First-principles data

Formula & Space group & Case & expt. & Method & Volume per atom [Å^3/atom] \\
\hline
tetragonal Sr$_2$CuN$_2$ & I4/mmm, tetragonal & - & - & r2SCAN+rVV10 & 18 \\
hexagonal Hf$_{36}$CoSi$_{17}$C$_{18}$ & P-6m2, hexagonal & spin-unpolarized & - & r2SCAN & 15 \\
orthorhombic RbCu$_2$TaTe$_4$ & Ama2, orthorhombic & - & - & r2SCAN & 32 \\
ScTi3N4 & Cmmm & - & - & LDA & 9 \\
cubic Lu$_6$Al$_2$C & Fm-3m, cubic & - & - & r2SCAN+rVV10 & 22 \\
ErCu4Al & P-6m2 & - & - & r2SCAN & 15 \\
NaPF6 & Fm-3m & - & volume 13.79 Å³/atom (diffraction) & r2SCAN+rVV10 & 14 \\
PbSb2Te4 & R-3m & - & - & HSE06+D3 & 31 \\
monoclinic Ag$_2$CdSiS$_4$ & Pc, monoclinic & - & - & r2SCAN & 22 \\
Dy5S4 & R-3m & - & - & r2SCAN & 22 \\
orthorhombic Cs$_4$TlBi$_3$ & Pmm2, orthorhombic & - & - & r2SCAN & 52 \\
monoclinic GeSi$_2$O$_6$ & C2, monoclinic & - & - & PBE0 & 13 \\
orthorhombic Sc$_2$ZrCo & Pnma, orthorhombic & - & - & PBEsol & 19 \\
Al2GeO5 & Pnnm & - & - & r2SCAN & 11 \\
Li2CaAg & Pnna & - & - & r2SCAN & 23 \\
monoclinic NaSr$_9$Fe$_5$Mo$_5$O$_{30}$ & C2, monoclinic & - & - & r2SCAN+U & 12 \\
coloradoite (HgTe) & - & - & volume 33.50 Å³/atom (diffraction) & r2SCAN+rVV10 & 35 \\
Sc3C2 & R-3m & - & - & r2SCAN+D4 & 17 \\
tetragonal La$_2$MgSi$_2$ & P4/mbm, tetragonal & - & - & r2SCAN & 26 \\
monoclinic Ag$_2$CdSnSeS$_3$ & Pc, monoclinic & - & - & r2SCAN+rVV10 & 25 \\
triclinic Ca$_5$Co$_3$Si$_4$O$_{16}$ & P-1, triclinic & - & - & r2SCAN & 13 \\
TbNi4B & P6/mmm & - & - & r2SCAN & 12 \\
orthorhombic Pr$_2$Co$_2$Al & Immm, orthorhombic & spin-unpolarized & Pr2Co2Al (Immm): volume 20.26 Å³/atom (diffraction) & r2SCAN & 20 \\
cubic Pb$_2$La$_2$O$_7$ & Fd-3m, cubic & - & - & r2SCAN & 15 \\